Calculated properties

| crystal | space group | functional | remark | result | expt. |
|---|---|---|---|---|---|
| lead fluoride iodide | P4/nmm, tetragonal | HSE06+D3 | - | theoretical least direct gap 2.48 eV; density 7.73 g/cm³; energy above competing phases -18 meV/atom | - |
| NaLa<sub>5</sub>S<sub>8</sub> | I-4, tetragonal | HSE06 | - | theoretical least direct gap 2.85 eV | - |
| ZnFeS<sub>2</sub> | P3m1, trigonal | HSE06 | - | theoretical least direct gap 3.00 eV | - |
| caesium perchlorate | P4/nmm, tetragonal | HSE06 | - | theoretical least direct gap 7.59 eV | - |
| Ba<sub>2</sub>Mo<sub>2</sub>O<sub>7</sub>Br<sub>2</sub> | C2/m, monoclinic | HSE06 | - | theoretical least direct gap 0.47 eV; density 4.81 g/cm³; energy above competing phases 167 meV/atom | - |
| CsLi<sub>3</sub>Hg<sub>2</sub>S<sub>4</sub> | I-4m2, tetragonal | HSE06 | - | theoretical least direct gap 2.25 eV | - |
| BiCdS<sub>2</sub>Cl | Pnma, orthorhombic | HSE06 | - | theoretical least direct gap 2.79 eV | - |
| Mn<sub>5</sub>O<sub>8</sub> | Imm2, orthorhombic | r²SCAN+U | - | theoretical least direct gap 1.29 eV | - |
| NaCu3Te2 | R-3m | HSE06 | - | theoretical least direct gap 1.10 eV | - |
| HfZr<sub>2</sub>O<sub>5</sub>Te | P-3m1, trigonal | HSE06 | - | theoretical least direct gap 0.72 eV | - |
| RbCuSc2Se4 | Cmcm | HSE06 | - | theoretical least direct gap 1.70 eV | - |
| Li2FeCrO4 | P2/m | r²SCAN+U | - | theoretical least direct gap 1.61 eV | - |
| Tb<sub>4</sub>N<sub>2</sub>Se<sub>3</sub> | C2/m, monoclinic | HSE06 | 4f levels left out | theoretical least direct gap 2.25 eV | - |
| Cs2BaP2O7 | C2 | HSE06 | - | theoretical least direct gap 6.49 eV | - |
| clinoenstatite (MgSiO3) | P21/c | r²SCAN0 | - | theoretical least direct gap 8.11 eV; density 3.27 g/cm³; energy above competing phases -6 meV/atom | density 3.2 g/cm³ (clinoenstatite); MgSiO3 (enstatite, Pbca): band gap 8.8 eV (300 K, normal-incidence specular reflectance) |
| copper strontium tin selenide | Ama2, orthorhombic | HSE06 | - | theoretical least direct gap 1.47 eV | - |
| IrTe<sub>2</sub>I | Pca2<sub>1</sub>, orthorhombic | HSE06 | - | theoretical least direct gap 1.47 eV | - |
| CsPbSb | P-4m2, tetragonal | HSE06 | - | theoretical least direct gap 0.88 eV | - |
| CaMgAsH | P4/nmm, tetragonal | HSE06 | - | theoretical least direct gap 1.96 eV | - |
| chalcopyrite copper aluminum selenide | - | HSE06 | - | theoretical least direct gap 2.28 eV | band gap 2.71 eV (chalcopyrite) |
| BeB2S4 | I-42m | HSEsol | - | theoretical least direct gap 2.50 eV; density 2.78 g/cm³; energy above competing phases 58 meV/atom | - |
| Na<sub>3</sub>LiRe<sub>4</sub>O<sub>16</sub> | P1, triclinic | HSE06 | - | theoretical least direct gap 6.06 eV; theoretical band gap with spin-orbit coupling 6.04 eV; density 3.99 g/cm³; energy above competing phases 3 meV/atom | - |
| thorium(IV) silicate | I4<sub>1</sub>/a, tetragonal | PBE0 | - | theoretical least direct gap 7.67 eV; density 7.50 g/cm³; energy above competing phases 60 meV/atom | ThSiO4 (thorite, I41/amd): density 6.7 g/cm³ |
| LiGeCl3 | P213 | HSE06 | - | theoretical least direct gap 4.51 eV | - |
| Cu(NH<sub>3</sub>)<sub>2</sub>Br | C2/c, monoclinic | HSE06 | - | theoretical least direct gap 3.50 eV | - |
| LuCuSe<sub>2</sub> | P3m1, trigonal | PBE | - | theoretical least direct gap 1.12 eV | - |
| GaO | P63/mmc | HSE06 | - | theoretical least direct gap 2.37 eV | - |
| MgS | F-43m | r²SCANh | - | theoretical least direct gap 4.73 eV; density 2.07 g/cm³; energy above competing phases 32 meV/atom | MgS (NaCl type, Fm-3m): density 2.66 g/cm³ |
| LiBeSi<sub>3</sub>N<sub>5</sub> | Cm, monoclinic | r²SCAN | - | theoretical least direct gap 4.77 eV | - |
| MgH<sub>2</sub>SO<sub>4</sub>F<sub>2</sub> | P2<sub>1</sub>/c, monoclinic | HSE06+D3 | - | theoretical least direct gap 8.49 eV; density 2.29 g/cm³; energy above competing phases 52 meV/atom | - |
| WZ indium monophosphide | - | HSE06 | - | theoretical least direct gap 1.48 eV | InP (P63mc): band gap 1.42 eV (nanostructure, 300 K, photoluminescence) |
| KPSe2S | Immm | HSE06 | - | theoretical least direct gap 1.93 eV | - |